Calculated properties

According to BLYP+D3(BJ), the (001) surface of SnS2 (Fd-3m) (10.6 Å film) has a theoretical band gap of 0.80 eV. Experimentally, bulk SnS2 (P-3m1) has a band gap of 2.34 eV (indirect absorption edge at 5-300 K). According to LDA, the (001) Co3 Ni2 Si10 surface (C2/m, no. 12) (8.0 Å thin film) has a surface formation energy of 2.22 J m-2. According to PBE, the (001) Nb1 O8 Sc2 Ta1 surface (Immm, no. 71) (6.8 Å thin film) has a conduction band minimum below the vacuum level of 3.88 eV. At the PBEsol level, the (11-20) ordered Sn₀.₅Ge₀.₅ surface (P3m1, no. 156) (d_slab = 4.3 Å, hydrogen termination) shows an ionization potential of 4.92 eV. According to PBE, substitutional Pb on the Al site (4-fold site) in Al3 C3 Sc1 (P6₃/mmc, no. 194) (1 in every 24 substituted) has a substitution energy of 4.20 eV. At the LDA level, the (11-20) Ag1 Se2 Y1 surface (P3m1, no. 156) (6.2 Å thin film) shows a conduction band minimum below the vacuum level of 4.00 eV. At the MACE-MPA-0 (machine-learned potential) level, ZrTiSe4 (Cmmm) shows a formation enthalpy of -1.07 eV/atom. According to PBE, a neutral N vacancy (next to 1 Si) in ZnSiN2 (P3m1) (36-atom cell) has a greatest distance moved by any host atom of 0.267 Å. According to PBE, a neutral Mg monovacancy (next to 2 P and 2 Se) in Mg4 P2 Se1 (P4/mmm, no. 123) (supercell of 28 atoms) has an electronic density of states near the Fermi level (within about 0.4 eV) of 0.473 states/eV per atom. According to PBEsol+U, substitutional Al on the Cd site (site 2 of 4) in Cd4 S3 Se2 Zn1 (R3m, no. 160) (8.33% Al-doped) (remark: doubtful) has a net spin magnetic moment per cell of 0.004 μ_B and a maximum local spin moment of 0.000 μ_B. According to PBE, Al2CTe (R3m) has a lowest Γ-point phonon frequency excluding acoustic modes (imaginary reported as negative) of 110.1 1/cm. At the LDA level, substitutional Ni on the Co site in Al1 Co1 Ir2 (P-3m1, no. 164) (1 in every 8 substituted) shows an electronic density of states near the Fermi level (within about 0.4 eV) of 0.908 states/eV per atom, a spin polarisation near the Fermi level of 1.01 %, a net spin magnetic moment per cell of 0.762 μ_B and a maximum local spin moment of 1.651 μ_B. At the PET-OMAD-S (machine-learned potential) level, the (010) Ga-I surface (7.7 Å thin film) shows a surface formation energy of 0.84 J m-2. Experiment gives Ga (Cmce) a mean surface energy of 0.77 J/m² (293 K). According to PBE0@PBE, the (100) beta-Ga₂O₃ surface (18.2 Å thin film) has a conduction band minimum below the vacuum level of 4.38 eV. In the lab, the (100) surface of Ga2O3 (C2/m) shows an electron affinity of 4 eV (single crystal, (100) face, photoemission spectroscopy). According to PBEsol, substitutional B on the Ge site in ZnGeO₃ ilmenite (25% B-doped) has a theoretical largest eigenvalue gap in the neighborhood of the Fermi level of 1.807 eV and a theoretical energy of the lowest unoccupied state relative to the highest occupied state of 0.000 eV. According to MACE-MPA-0 (machine-learned potential), the (100) Cu2 Te2 Tl1 surface (I4/mmm, no. 139) (5.9 Å thin film) has a surface formation energy of 0.25 J m-2. According to optB88-vdW, the (010) Al1 As1 Ni2 surface (Pmc2₁, no. 26) (17.0 Å thin film) (remark: doubtful: it includes the strain energy of another functional's geometry) has a surface formation energy of 1.17 J m-2. According to r2SCAN+rVV10, Al1 Bi1 Fe2 O6 (R3, no. 146) has a maximum local spin moment of 3.760 μ_B. According to PBE, Al2 Ni1 Rh1 (P4/mmm, no. 123) has a lattice parameter a of 2.959 Å, a lattice constant c of 5.871 Å, a density ρ of 6.962 g/cm^3, a mean NN distance of 2.539 Å and a minimum interatomic distance of 2.522 Å. At the LDA level, substitutional Bi on the Ge site (site 1 of 2) in ordered Si₀.₅Ge₀.₅ (P6₃mc, no. 186) (1 in every 16 substituted) (remark: doubtful: it includes the strain energy of another functional's geometry) shows a substitution energy of 1.47 eV. According to HSE06@PBE, the (010) Br1 La1 Se1 surface (Pnma, no. 62) (9.0 Å thin film) has an ionization potential of 6.87 eV. According to PBEsol, a neutral Pt self-interstitial in Ge2 Pt1 (Pnnm, no. 58) (supercell of 24 atoms) has an electronic density of states near the Fermi level (within about 0.4 eV) of 0.323 states/eV per atom. According to PBEsol, a neutral Ge-on-Si antisite in GeSiO4 (Cmmm) (under -1.5% of biaxial strain in the (001) plane ({001} on the underlying tetragonal axes), 24-atom cell) has an average outward displacement of the defect's nearest neighbors of 0.066 Å and a greatest distance moved by any host atom of 0.079 Å. At the MACE-MPA-0 (machine-learned potential) level, ordered Hf₀.₅Zr₀.₅Si (P2₁/m, no. 11) shows a cell volume per atom of 17.3 Å³/atom. According to PBEsol, the (110) NaCl-type RbBr surface (4.8 Å thin film) has a conduction band minimum below the vacuum level of 1.59 eV. At the r²SCAN level, Al1 In1 O3 (R32, no. 155) shows an average electron effective mass of 0.29 mₑ. According to PBEsol, the (110) surface of Ru2CoNi (Pmmm) (6.3 Å film) has a mean NN distance of 2.501 Å, a slab thickness between the outermost nuclei of 4.104 Å and a minimum interatomic distance of 2.464 Å. According to r²SCAN, AlInGaTe2S2 (Pm) (remark: doubtful: it includes the strain energy of another functional's geometry) has an energy relative to the composition-weighted average of In₂GaTe₂S₂ and Al₂GaTe₂S₂ in their Pm forms of 15.95 meV atom⁻¹. At the LDA level, the (001) Al12 Nb1 surface (Im-3, no. 204) (11.4 Å thin film) shows a WF of 4.06 eV. According to PBEsol, substitutional Si on the As site in As1 O4 Tl3 (P6₃, no. 173) (1 in every 4 substituted) (remark: doubtful) has a net spin magnetic moment per cell of 0.328 μ_B and a maximum local spin moment of 0.033 μ_B. At the HSE06 level, the (110) Se1 Zn1 surface (4.1 Å thin film) shows a theoretical min. direct gap of 3.420 eV. Experimentally, bulk Se1 Zn1 (zincblende, F-43m) has a band gap of 2.82 eV (direct). At the PBE level, PtNiAl2 (Pmn21) shows a cell volume per atom of 14.1 Å³/atom.